Calculated properties

Crystal; Space group; System; Method; Remark; Result; expt.
(010) Bi₂Te₂Se surface; P2₁/m; 8.7-Å-thick slab; HSE06; doubtful: the cells may differ in a second way, such as a distortion that only some of them made, so their differences needn't come from the stated change; calculated smallest direct gap 1.198 eV; bulk Bi2Te2Se (kawazulite, rhombohedral tetradymite-type, R-3m): band gap = 0.3 eV (single crystal, 295 K, infrared reflectance with Kramers-Kronig analysis)
U₃ZrS₄Se₄; Pm; -; GGA-PBEsol; -; "mean distance from U to its 9 nearest neighbours 2.872 Å; mean distance from Zr to its 9 nearest neighbours 2.798 Å"; -
(101) CuRh₅ surface; P4/mmm; 7.8-Å-thick slab; r²SCAN; -; density of states within about 0.2 eV of the Fermi level 1.492 states/eV per atom; -
Au₂Zr; -; (100) slab, around 7 Å in thickness; HSE12s; -; calculated band gap 0.0 eV; -
Ga5N2PAs2; Cm; neutral Ga vacancy (next to 1 N), 30-atom cell, from the pure elements; r2SCAN+D3(BJ); -; formation energy 2.4 eV; -
SnMnTl₂Br₆; R3̄; -; r²SCAN; -; volume 33 Å³ per atom; -
ScIn2Al2N5; Cm; -; optB86b-vdW; -; calculated band gap 1.7 eV; -
SbAuF₆; P1̄; O_F (site 2 of 3), 1/24 substitution; HSE06; -; "calculated widest gap near the Fermi level 2.092 eV; calculated gap between filled and empty levels 0.410 eV; net spin moment of the cell 1 μB; largest spin moment on one atom 0.483 μB"; -